DFT results

PBEsol gives Nb4IrCu3 (space group #123) a mean atomic volume of 14.8 Å3/atom.
PBEsol predicts that PtPd3Ge4 (space group #6) ((001)-plane biaxial strain: -1%) has a mean atomic volume of 15.8 Å3/atom.
PET-MAD-S 1.6 (machine-learned potential) predicts that SrAl2ZrO6 (space group #155) (pressurized to 6 GPa) has a mean atomic volume of 9.9 Å3/atom.
PBEsol gives HfSiZr2O8 (space group #121) a mean atomic volume of 10.5 Å3/atom.
LAK predicts that Ti2NbTa2C5 (space group #44) has a mean atomic volume of 11.1 Å3/atom.
SevenNet-0+D3(BJ) (machine-learned potential) predicts that Y2ScGaN4 (space group #166) (uniaxially strained by -4.5% along [1-100]) has a mean atomic volume of 12.2 Å3/atom.
PBE gives PbCaH4 (space group Pmn21) a mean atomic volume of 13.2 Å3/atom.
PBEsol gives Pb3Zr2O7 (space group #139) (pressurized to 12 GPa) a mean atomic volume of 13.9 Å3/atom.
PBEsol predicts that Pb2HfTiO6 (space group #25) has a mean atomic volume of 13.4 Å3/atom.
SevenNet-l3i5 (machine-learned potential) gives dimagnesium silicate (space group #139) a mean atomic volume of 9.4 Å3/atom. As measured, Mg2SiO4 (Pnma) has a volume of 10.34 Å³/atom (diffraction).
PBEsol predicts that HgBe3S3Se (space group #156) has a mean atomic volume of 17.3 Å3/atom.
rev-vdW-DF2 gives rock-salt ScN (space group Fm-3m) a mean atomic volume of 11.3 Å3/atom. In experiments on it, the volume is 10.94 Å³/atom (diffraction).
PBE gives C40 vanadium disilicide (space group #181) (uniaxially strained by -1.5% along [11-20]) a mean atomic volume of 12.6 Å3/atom. As measured, unstrained VSi2 (P6422) has a volume of 12.82 Å³/atom (diffraction).
PET-OMAD-S+D3(BJ) (machine-learned potential) predicts that ordered In0.75Ga0.25Se (space group #156) ((0001)-plane biaxial strain: -2%) has a mean atomic volume of 25.6 Å3/atom.
PBE predicts that low kalsilite (KAlSiO4) ((0001)-plane biaxial strain: +2%) has a mean atomic volume of 15.4 Å3/atom. Experimentally, unstrained KAlSiO4 (P63) has a volume of 14.32 Å³/atom (diffraction).
PBE gives CaPtZnGa (space group R3m) a mean atomic volume of 21.2 Å3/atom.
PBEsol gives SbVSe2Te2 (space group P2/m) (+1% biaxial strain in the (100) plane) a mean atomic volume of 25.8 Å3/atom.
PBE+D3(BJ) gives 1T-TiSe2 (space group P-3m1) (-0.75% biaxial strain in the (0001) plane) a mean atomic volume of 20.3 Å3/atom. As measured, unstrained TiSe2 (P-3m1) has a volume of 21.80 Å³/atom (diffraction).
PBEsol gives Ti7C3N4 (space group I4mm) (at 3 GPa) a mean atomic volume of 9.5 Å3/atom.
PBEsol gives LiPd2Sb (space group #225) a mean atomic volume of 15.5 Å3/atom.
rev-vdW-DF2 gives WZrS4 (space group P-6m2) a mean atomic volume of 19.9 Å3/atom.
SevenNet-0 (machine-learned potential) predicts that TaNBr (space group Cmmm) (at 16 GPa) has a mean atomic volume of 15.2 Å3/atom.
MACE-MPA-0 (machine-learned potential) predicts that LiCaCu4 (space group #65) ((100)-plane biaxial strain: +1.5%) has a mean atomic volume of 16.4 Å3/atom.
PBE gives AuCuSn2 (space group P-3m1) (-1.2% uniaxial strain along [0001]) a mean atomic volume of 21.6 Å3/atom.
r²SCAN+D3(BJ) predicts that indium monoantimonide has a mean atomic volume of 34.7 Å3/atom. In experiments on it, the volume is 34.12 Å³/atom (diffraction).
SevenNet-0+D3(BJ) (machine-learned potential) predicts that orthorhombic disilver sulfate (space group #70) has a mean atomic volume of 13.8 Å3/atom. As measured, it has a volume of 13.40 Å³/atom (diffraction).
PBE+D3 predicts that 2H-carborundum (space group #186) ((10-10)-plane biaxial strain: -0.8%) has a mean atomic volume of 10.3 Å3/atom. When unstrained SiC (P63mc) is measured, the volume is 10.34 Å³/atom (diffraction).
MACE-MPA-0 (machine-learned potential) predicts that NaCl-type lanthanum mononitride has a mean atomic volume of 18.6 Å3/atom. Experimentally, it has a volume of 18.30 Å³/atom (diffraction).
PBE predicts that Na6ZnSb2 (space group C2/m) has a mean atomic volume of 28.7 Å3/atom.
PBE+D3(BJ) predicts that WReSe4 (space group #187) has a mean atomic volume of 19.4 Å3/atom.
PBEsol gives Pt5Rh3 (space group #139) a mean atomic volume of 14.5 Å3/atom.
r2SCAN gives WMoS3O (space group #44) a mean atomic volume of 16.7 Å3/atom.